crystal  space group  system  functional  remark  result  measured
ordered Mg$_{0.4}$Zn$_{0.6}$S  #160  -  PBE0  -  calculated widest band gap in the vicinity of the Fermi level 4.255 eV; calculated gap between the highest occupied and lowest unoccupied levels 4.255 eV  -
AgTaS$_{3}$ (silver tantalum sulfide)  #62  -  HSE06 hybrid DFT  -  calculated widest band gap in the vicinity of the Fermi level 1.204 eV; calculated gap between the highest occupied and lowest unoccupied levels 1.204 eV  -
Y$_{2}$AlInN$_{4}$ (yttrium aluminum indium nitride)  #160  neutral antisite aluminum on the indium sublattice (AlIn), 32-atom cell  HSE06 hybrid DFT  -  calculated widest band gap in the vicinity of the Fermi level 1.965 eV; calculated gap between the highest occupied and lowest unoccupied levels 1.965 eV  -
MoSeTe  #187  -  r2SCAN meta-GGA  -  calculated widest band gap in the vicinity of the Fermi level 0.449 eV; calculated gap between the highest occupied and lowest unoccupied levels 0.449 eV  -
W3MoTe8  Pmm2  -  DFT-LDA  -  calculated widest band gap in the vicinity of the Fermi level 0.769 eV; calculated gap between the highest occupied and lowest unoccupied levels 0.769 eV  -
Rb$_{4}$Pd$_{3}$Ni$_{3}$S$_{8}$ (rubidium palladium nickel sulfide)  #5  aluminum on the nickel site (AlNi) (site 3 of 3), 1 in 6  r²SCAN+rVV10  -  calculated widest band gap in the vicinity of the Fermi level 0.795 eV; calculated gap between the highest occupied and lowest unoccupied levels 0.000 eV  -
Si$_{3}$CO$_{8}$  #5  indium on the silicon site (InSi) (site 2 of 2), 1 in 12  HSEsol  -  calculated widest band gap in the vicinity of the Fermi level 5.732 eV; calculated gap between the highest occupied and lowest unoccupied levels 0.217 eV; total spin moment per cell 1 μ_B; maximum local spin moment 0.341 μ_B  -
GaAl2N3  P-3m1  neutral Al-on-N antisite (next to 6 Al), 24-atom cell  r2SCAN meta-GGA  doubtful: the moment doesn't fit the electron count, so bands are partly filled on this k-mesh  calculated widest band gap in the vicinity of the Fermi level 0.509 eV; calculated gap between the highest occupied and lowest unoccupied levels 0.000 eV  GaAl2N3 (alloy, P63mc): band gap = 4.87 eV (film, optical transmittance and reflectance)
Ta2O5  Cmmm  N substituting for O (site 2 of 3), 20% N  DFT (PBEsol)  doubtful: the moment doesn't fit the electron count, so bands are partly filled on this k-mesh  calculated widest band gap in the vicinity of the Fermi level 0.986 eV; calculated gap between the highest occupied and lowest unoccupied levels 0.000 eV  undoped Ta2O5 (phase not stated): band gap = 4.0 eV (approximate)
Cd$_{6}$Se$_{5}$Te  #146  neutral vacant selenium site (VSe) (site 3 of 3), 24-atom cell  r2SCAN meta-GGA  -  calculated widest band gap in the vicinity of the Fermi level 1.433 eV; calculated gap between the highest occupied and lowest unoccupied levels 1.433 eV  -
SnSi$_{6}$C$_{7}$  #160  gallium on the silicon site (GaSi) (site 5 of 6), 5.56% Ga  r2SCAN meta-GGA  -  calculated widest band gap in the vicinity of the Fermi level 0.959 eV; calculated gap between the highest occupied and lowest unoccupied levels 0.000 eV  -
CuAu-ordered GaAlN2  P-4m2  -  PBEsol+D3  -  calculated widest band gap in the vicinity of the Fermi level 2.868 eV; calculated gap between the highest occupied and lowest unoccupied levels 2.868 eV  -